According to r2SCAN, a cadmium-on-magnesium substitution in MgZnS2 in P3m1 (1/9 substitution) has an a of 3.913 angstrom, a length of lattice vector c of 6.404 angstrom, an average distance from the dopant site to its 4 nearest neighbors of 2.511 angstrom and a per-atom volume change ΔV/V0 of 0.710 %.
At the r2SCAN level, a sulfur-on-oxygen substitution (3-fold site) in Bi12SnO20 in I23 (1/20 substitution) shows an a of 10.37 angstrom, an average distance from the dopant site to its 3 nearest neighbors of 2.714 angstrom and a per-atom volume change ΔV/V0 of 3.023 %.
According to r2SCAN, CsVMo2O8 in P-3m1 has an a of 5.703 angstrom, a length of lattice vector c of 8.006 angstrom, a ρ_calc of 3.709 g/cc, an average nearest-neighbor distance of 1.904 angstrom and a minimum nearest-neighbour distance of 1.726 angstrom. In the lab, it shows a = 5.662, c = 7.976 Å (diffraction).
According to r2SCAN, TiPd4Al3 in R-3m has an a of 4.362 angstrom and a length of lattice vector c of 21.27 angstrom.
At the PBEsol level, a niobium-on-manganese substitution in CuAu-I-type PtMn (1/16 substitution) (remark: doubtful: the run may have ended in a false, metastable or unconverged electronic or spin state) shows an a of 2.742 angstrom and a length of lattice vector c of 3.726 angstrom.
At the r2SCAN level, MgAg2Cu in I4/mmm shows an a of 4.051 angstrom, a length of lattice vector c of 7.787 angstrom, a ρ_calc of 7.892 g/cc, an average nearest-neighbor distance of 2.809 angstrom and a minimum nearest-neighbour distance of 2.809 angstrom.
According to r2SCAN, a nickel-on-platinum substitution in Pt3In2 in P63/mmc (1/24 substitution) has an a of 5.602 angstrom, a length of lattice vector c of 13.79 angstrom, an average distance from the dopant site to its 11 nearest neighbors of 2.792 angstrom and a per-atom volume change ΔV/V0 of -0.707 %.
According to PBEsol, an aluminum-on-zinc substitution in Pd7ZnSb2As2 in C2/m (1/4 substitution) has an a of 5.438 angstrom, a b-axis length of 5.436 angstrom, a length of lattice vector c of 15.17 angstrom, an average distance from the dopant site to its 12 nearest neighbors of 2.731 angstrom and a per-atom volume change ΔV/V0 of 0.015 %.
At the r2SCAN level, Nb2S in C2/m shows an a of 13.76 angstrom, a b-axis length of 3.369 angstrom, a length of lattice vector c of 9.156 angstrom, a ρ_calc of 6.828 g/cc, an average nearest-neighbor distance of 2.545 angstrom and a conventional unit-cell parameter β of 93.10 °.
According to r2SCAN, HfPt2NiSi4 in Pm has an a of 5.417 angstrom, a b-axis length of 3.707 angstrom and a length of lattice vector c of 5.946 angstrom.
At the r2SCAN level, Se substituting for Br in LiBr in P42/mnm (1 in 16) shows an a of 6.986 angstrom, a length of lattice vector c of 4.233 angstrom, an average distance from the dopant site to its 4 nearest neighbors of 2.593 angstrom and a per-atom volume change ΔV/V0 of -0.042 %.
According to HSE06, a gold-on-palladium substitution in PdF4 in I41md (1/8 substitution) has an a of 6.637 angstrom, a length of lattice vector c of 6.031 angstrom, an average distance from the dopant site to its 6 nearest neighbors of 2.015 angstrom and a per-atom volume change ΔV/V0 of 1.482 %.
According to r2SCAN, a gold-on-zinc substitution in MoZn6 in Fm-3m (1/24 substitution) has an a of 7.655 angstrom, an average distance from the dopant site to its 10 nearest neighbors of 2.724 angstrom and a per-atom volume change ΔV/V0 of 0.873 %.
At the r2SCAN level, Na substituting for K in a sheet of KOsOBr4 (1 in 4) shows an a of 3.683 angstrom, a b-axis length of 7.667 angstrom, a geometric thickness (center to center of the outermost atoms) of 3.602 angstrom, an average distance from the dopant site to its 16 nearest neighbors of 3.614 angstrom and a relative variation of the area per atom of -1.710 %.
According to r2SCAN, L12 AlCu3 in Pm-3m has an a of 3.644 angstrom, a ρ_calc of 7.469 g/cc, an average nearest-neighbor distance of 2.577 angstrom and a mean Al–neighbor distance (12 nearest neighbors) of 2.577 angstrom.
At the r2SCAN level, Ag substituting for Mn (next to 4 Al and 4 Mn) in Mn2CoAl in F-43m (12.5% Ag) shows an a of 5.965 angstrom, an average distance from the dopant site to its 8 nearest neighbors of 2.614 angstrom and a per-atom volume change ΔV/V0 of 3.008 %.
According to r2SCAN, a tin-on-silicon substitution (site 3 of 5) in 15R-SiC (1/20 substitution) has an a of 3.102 angstrom, a length of lattice vector c of 38.09 angstrom, an average distance from the dopant site to its 4 nearest neighbors of 2.073 angstrom and a per-atom volume change ΔV/V0 of 2.447 %.
At the PBEsol level, a nitrogen-on-oxygen substitution in CaGd2O4 in Fd-3m (1/16 substitution) (remark: doubtful) shows an a of 9.672 angstrom, an average distance from the dopant site to its 4 nearest neighbors of 2.318 angstrom and a per-atom volume change ΔV/V0 of 0.215 %.
At the r2SCAN level, a mercury-on-silver substitution in Sr2AgO2Br in R-3m (1/4 substitution) shows an a of 4.011 angstrom, a length of lattice vector c of 30.34 angstrom, an average distance from the dopant site to its 2 nearest neighbors of 2.264 angstrom and a per-atom volume change ΔV/V0 of 1.355 %.
According to PBEsol, Zr6MnS2 in P31m has an a of 7.283 angstrom and a length of lattice vector c of 3.475 angstrom.
At the r2SCAN level, HgZn3STe3 in P3m1 shows an a of 4.270 angstrom, a length of lattice vector c of 14.12 angstrom, a ρ_calc of 6.046 g/cc, an average nearest-neighbor distance of 2.563 angstrom and a minimum nearest-neighbour distance of 2.333 angstrom.
According to r2SCAN, a niobium-on-zirconium substitution in Zr2V3W in R-3m (x_Nb = 25%) has an a of 5.254 angstrom, a length of lattice vector c of 12.51 angstrom, an average distance from the dopant site to its 16 nearest neighbors of 3.068 angstrom and a per-atom volume change ΔV/V0 of -2.060 %.
According to r2SCAN, Ba5LaO6 in C2/m has an a of 6.699 angstrom, a b-axis length of 11.60 angstrom and a length of lattice vector c of 6.678 angstrom.
According to r2SCAN, a copper-on-tantalum substitution in Ca2Ta2O7 in Fd-3m (1/8 substitution) has an a of 10.37 angstrom, an average distance from the dopant site to its 6 nearest neighbors of 1.926 angstrom and a per-atom volume change ΔV/V0 of -1.862 %.
At the r2SCAN level, a scandium-on-zirconium substitution (6-fold site) in Zr4C3P in P63/mmc (1/24 substitution) shows an a of 3.403 angstrom, a length of lattice vector c of 23.02 angstrom, an average distance from the dopant site to its 6 nearest neighbors of 2.414 angstrom and a per-atom volume change ΔV/V0 of 0.010 %.
At the PBEsol level, B substituting for C (next to 5 Hf and 1 Zr) in Hf3ZrC2N2 in P4mm (1 in 8) shows an a of 3.232 angstrom, a length of lattice vector c of 9.179 angstrom, an average distance from the dopant site to its 6 nearest neighbors of 2.303 angstrom and a per-atom volume change ΔV/V0 of 0.677 %.
At the r²SCAN+rVV10 level, Sn2S3 in C2/m shows an a of 6.682 angstrom, a b-axis length of 3.861 angstrom, a length of lattice vector c of 9.214 angstrom, a ρ_calc of 4.808 g/cc, an average nearest-neighbor distance of 2.644 angstrom and a mean S–neighbor distance (3 nearest neighbors) of 2.671 angstrom. In the lab, Sn2S3 (ottemannite, Pnma) shows a density of 4.806 g/cm³ (calculated from X-ray cell).
According to r2SCAN, a platinum-on-tungsten substitution in hexagonal WO3 in P6/mmm (x_Pt = 16.7%) has an a of 7.381 angstrom, a length of lattice vector c of 3.794 angstrom, an average distance from the dopant site to its 6 nearest neighbors of 1.915 angstrom and a per-atom volume change ΔV/V0 of -0.177 %.
At the r2SCAN level, a tin-on-germanium substitution in Sc5Ge2Te2 in Cmce (1/8 substitution) shows an a of 14.33 angstrom, a b-axis length of 7.448 angstrom, a length of lattice vector c of 7.463 angstrom, an average distance from the dopant site to its 9 nearest neighbors of 2.931 angstrom and a per-atom volume change ΔV/V0 of 1.098 %.
At the r2SCAN level, an oxygen-on-nitrogen substitution (site 5 of 6) in HfNb3Mo2N6 in P3m1 (x_O = 4.17%) shows an a of 2.973 angstrom, a length of lattice vector c of 16.68 angstrom, an average distance from the dopant site to its 6 nearest neighbors of 2.293 angstrom and a per-atom volume change ΔV/V0 of 0.458 %.
According to r²SCAN+rVV10, a bismuth-on-selenium substitution (site 3 of 3) in W3MoSe3Te5 in Cm (1/6 substitution) has an a of 28.85 angstrom, a b-axis length of 3.463 angstrom, a length of lattice vector c of 5.958 angstrom, an average distance from the dopant site to its 3 nearest neighbors of 2.870 angstrom and a per-atom volume change ΔV/V0 of 1.290 %.
According to PBEsol, Rh substituting for Nb in palmierite-type Ba3Nb2O8 in R-3m (1 in 4) has an a of 5.959 angstrom, a length of lattice vector c of 21.24 angstrom, an average distance from the dopant site to its 4 nearest neighbors of 1.834 angstrom and a per-atom volume change ΔV/V0 of -1.362 %.